Computed values

Compound, Symmetry, System, Method, Remark, Result, experimental value
zirconium, Fm-3m, "(001) facet, film thickness 11.2 Å", r²SCAN, -, electron work function 3.83 eV, Zr (P63/mmc): work function = 4 eV
Al2NP, P3m1, "(11-20) facet, film thickness 3.5 Å", HSEsol, -, electron affinity χ 2.86 eV, -
TaW3Se8, P-6m2, "phosphorus dopant on a selenium site (site 2 of 4), with 12.5% phosphorus", PBE+D3(BJ), doubtful, DOS near E_F (about ±0.4 eV) 0.381 states/eV per atom, -
Al2BN3, Amm2, -, PET-MAD-S 1.6 (machine-learned potential), doubtful: it includes the strain energy of another functional's geometry, formation enthalpy -1.12 eV per atom, -
Mg3ZnO4, Pmmm, "indium dopant on a magnesium site (site 1 of 2), with 16.7% indium", GGA-PBE, -, calculated largest spacing between adjacent energy levels near the Fermi level 1.489 eV; calculated energy separation between the highest filled and lowest empty states 0.000 eV, -
ScTeI, -, free-standing 2D crystal, TPSS, doubtful, electron affinity χ 4.46 eV, -
PtSb, -, "thin film exposing the (10-10) face, around 11 Å in thickness", r²SCAN, -, electron work function 4.63 eV, -
GeSi3, C2, "(100) facet, 10.1 Å thick hydrogen-passivated film", GGA-PBE, -, electron affinity χ 3.92 eV, -
MoSn2S6, C2/m, "free-standing 2D crystal, 2-layer slab", r2SCAN+rVV10, -, calculated E_gap 0.00 eV, -
HfCoNiSi2, I-4m2, "(100) surface, 7.4 Å film", GGA-PBE, doubtful: it includes the strain energy of another functional's geometry, surface energy σ 2.32 J/m², -
Sn3SeTe2, C2/m, "(010) facet, film thickness 6.6 Å", DFT-LDA, -, calculated E_gap 0.00 eV, -
Ba2CaPbTi4O12, I4mm, -, RPBE, doubtful, hole eff. mass (directional harmonic avg.) 1.658 m₀, -
NbSiAs, P4/nmm, "germanium dopant on a silicon site, on 1 of 8 sublattice sites", GGA-PBE, -, ΔE_sub 0.48 eV, -
rhombohedral lanthanum aluminate, -, "germanium dopant on an aluminum site, on 1 of 8 sublattice sites", SCAN, doubtful: it includes the strain energy of another functional's geometry, ΔE_sub 6.96 eV, -
MoSeTe, Cm, "neutral tellurium-site vacancy (site 1 of 4), relative to the pure elements, supercell of 24 atoms", rev-vdW-DF2, -, defect formation enthalpy ΔH_f 2.27 eV, -
HfZrSiGeO8, I-4m2, -, TPSS, doubtful: it includes the strain energy of another functional's geometry, HfZrSi2O8–HfZrGe2O8 mixing energy (I-4m2 endmembers as reference) 9.385 meV/atom, -
CaF2-type cobalt disilicide, -, "(111) facet, film thickness 12.4 Å", GGA-PBE, -, DOS near E_F (about ±0.2 eV) 0.540 states/eV per atom, -
NaGa4, -, "thin film exposing the (100) face, ca. 8 Å thick, outermost gallium exchanged for silicon", GGA-PBEsol, -, mean nearest-neighbor separation 2.635 Å; separation of the outermost nuclei along the surface normal 6.450 Å; nearest-neighbour separation between a substitutional atom and the host film 2.468 Å, -
KSbO2, C2/c, "(001) surface, 6.9 Å film", GGA-PBEsol, -, surface energy σ 0.34 J/m², -
Mo2S3Se, P-3m1, "chlorine dopant on a sulfur site (site 1 of 3), on 1 of 18 sublattice sites", PBE+D3(BJ), -, calculated energy separation between the highest filled and lowest empty states 0.000 eV; calculated largest spacing between adjacent energy levels near the Fermi level 0.204 eV, "Mo2S3Se (alloy, P63/mmc): optical gap = 1.79 eV (1 layer, photoluminescence)"
Al2CoCu, P4/mmm, "(110) facet, film thickness 4.0 Å", r²SCAN, -, DOS near E_F (about ±0.2 eV) 0.770 states/eV per atom, -
CuAl2-type Ta2Ni, -, -, GGA-PBE, -, DOS near E_F (about ±0.2 eV) 0.951 states/eV per atom, -
NiZnSe2, R-3m, "(11-20) surface, 7.2 Å film", GGA-PBE, -, electron work function 4.66 eV, -
L12 lanthanum tristannide, Pm-3m, -, DFT-LDA, -, calculated E_gap 0.00 eV, "band gap = 0 eV (a metal, no gap)"
Ru2Co5Ge2Si2, P3m1, -, optB86b-vdW, -, calculated E_gap 0.00 eV, -
zinc-blende GaBi, F-43m, "neutral Cu interstitial, 32-atom cell", r²SCAN, -, DOS near E_F (about ±0.4 eV) 0.123 states/eV per atom, -
ZrSiO4, F-43m, -, GGA-PBE, -, cell parameter a 8.293 Å, -
CsGeBr2Cl, Cm, -, GGA-PBE, -, formation enthalpy -1.29 eV per atom, -
In5P4As, Cm, "neutral phosphorus-site vacancy (site 2 of 4), 30-site supercell", GGA-PBEsol, doubtful, net magnetic moment of the simulation cell (spin only) 0.003 μ_B; maximum site-projected spin moment 0.000 μ_B, -
NiRuSi4, P4/mmm, -, RPBE, doubtful, DOS near E_F (about ±0.4 eV) 0.364 states/eV per atom, -
GaAl5As6, C2/m, "(100) facet, film thickness 13.4 Å", r²SCAN, doubtful: it includes the strain energy of another functional's geometry, surface energy σ 0.62 J/m², -
Mg2Ir4GaSb, R-3m, "neutral magnesium on the antimony site, 32-site supercell", GGA-PBE, -, DOS near E_F (about ±0.4 eV) 0.199 states/eV per atom, -